Calculated properties

[r2SCAN-L] CuAuSn6 [R-3]: density of states within about 0.2 eV of the Fermi level = 0.458 states/eV per atom
[revTPSS] FeBiTe [P2_1/c] (remark: doubtful: the gap is so narrow that the bands may be inverted): hole mass (harmonic mean over directions) = 0.505 m_e
[rev-vdW-DF2] CuClI [P-1], +1.5% axial strain in the [100] direction: density of states within about 0.2 eV of the Fermi level = 0.574 states/eV per atom
[AM05] SnPbGe2 [Cc]: density of states within about 0.4 eV of the Fermi level = 0.143 states/eV per atom
[r2SCAN] PdIn2 [Fm-3m]: volume = 22 Å³ per atom
[PBEsol] Cu2RhBr6 [R-3], with the lattice vectors of Cu2RhCl6: density of states within about 0.2 eV of the Fermi level = 0.674 states/eV per atom, spin polarisation near the Fermi level = -97.37 %, largest spin moment on one atom = 0.267 μB
[PBEsol] Hf4WMn5 [P4/mmm] (remark: without LO-TO splitting): highest zone-center phonon = 293 cm⁻¹
[MACE-MPA-0 (machine-learned potential)] NbCo2Ge [Fm-3m]: lowest optical phonon at the zone centre (negative if imaginary) = 101.2 cm⁻¹
[LDA] Li2CdSn [Fm-3m]: elastic constant C44 = 51.57 GPa, Poisson's ratio (Hill average) = 0.275
[PET-OMat-S+D3(BJ) (machine-learned potential)] C16H22O8 [P-1], pressure: 3 GPa (remark: without LO-TO splitting): highest zone-center phonon = 3109 cm⁻¹
[MACE-MPA-0 (machine-learned potential)] AlVO4 [Cmcm]: volume = 11 Å³ per atom
[HSE06+D3(BJ)] As [Pm-3m]: volume = 19 Å³ per atom; vs observed: As (R-3m): volume = 21.33 Å³/atom (78 K, diffraction)
[r2SCAN+D3(BJ)] AgSb2F12 [P-1]: formation energy = -2.2 eV per atom
[HSE06+D3] Sn4SiS4Se6 [P3m1]: volume = 24 Å³ per atom
[PBEsol] Zr2Ir2Al3Ga [Cm], +1% isotropic strain within the (010) plane: volume = 17 Å³ per atom
[PBEsol] ZnHfO3 [Pnma]: electron effective mass = 0.35 electron masses